{"formula": "CoMoNbRu", "sg": "F-43m", "xc": "DFT (LDA)", "average volume per atom [Å^3/atom]": 13.7}
{"formula": "Fe4Ni2PdPt", "sg": "Cmmm", "xc": "MACE-MPA-0 (machine-learned potential)", "lowest q = 0 optical phonon frequency ν_opt (minus sign if imaginary) [cm-1]": 105.2}
{"formula": "CoFeMn2Ni2", "sg": "P3m1", "case": "+4.5% shear strain between [11-20] and [1-100]", "xc": "DFT-r2SCAN", "mean distance to the closest neighbouring atom [Å]": 2.412, "shortest Co–neighbor distance in the first coordination shell [Å]": 2.374, "distance from Co to its farthest first-shell neighbor [Å]": 2.955}
{"formula": "C15 PuRu2", "xc": "SOGGA", "average volume per atom [Å^3/atom]": 16.6, "expt.": "volume = 17.38 Å³/atom (diffraction)"}
{"formula": "C4O6", "sg": "P21/c", "xc": "r²SCAN0", "calculated smallest direct gap [eV]": 5.843}
{"formula": "Fe5AlSi4", "sg": "P4/mmm", "xc": "DFT-r2SCAN", "unit-cell parameter a [Å]": 2.745, "lattice parameter c [Å]": 13.77, "crystal density [g/cc]": 6.700, "mean distance to the closest neighbouring atom [Å]": 2.347}
{"formula": "SiSe2", "sg": "P-3m1", "xc": "rev-vdW-DF2", "bulk modulus B_0 [GPa]": 40}
{"formula": "HfS2Se4Ta2", "sg": "P3m1", "xc": "TM", "average DOS within approximately ±0.2 eV of the Fermi level [states/eV per atom]": 0.614}
{"formula": "ordered Si0.5Sn0.5", "sg": "P3m1", "xc": "DFT-r2SCAN", "average volume per atom [Å^3/atom]": 27.2}
{"formula": "Ba3Cr2O8", "sg": "R-3m", "case": "+2.25% biaxial strain in the (10-10) plane", "xc": "DFT-r2SCAN", "average volume per atom [Å^3/atom]": 16.0, "expt.": "unstrained Ba3Cr2O8 (R-3m): volume = 15.74 Å³/atom (diffraction)"}
{"formula": "I2Zn", "case": "2D slab", "xc": "DFT-PBEsol", "VBM depth below vacuum [eV]": 6.01}
{"formula": "Pb3Hg2S4Se", "sg": "I-4m2", "case": "on the lattice of Cd3Hg2S4Se", "xc": "revTPSS", "calculated smallest direct gap [eV]": 0.674}
{"formula": "CsF6HgIn", "sg": "P312", "xc": "DFT-HSE06", "average volume per atom [Å^3/atom]": 21.9}
{"formula": "Sn2ZrGe3Se12", "sg": "P1", "xc": "DFT-r2SCAN", "formation energy per atom [eV per atom]": -0.45}
{"formula": "SrBi2PbO6", "sg": "R3", "case": "on the lattice of SrBi2TiO6", "xc": "DD-r²SCANH", "calculated smallest direct gap [eV]": 3.521, "median optical transition energy [eV]": 7.581}
{"formula": "GaO4Sb", "sg": "Pnc2", "xc": "DFT (LDA)", "remark": "doubtful", "electron effective mass m* [mₑ]": 0.21}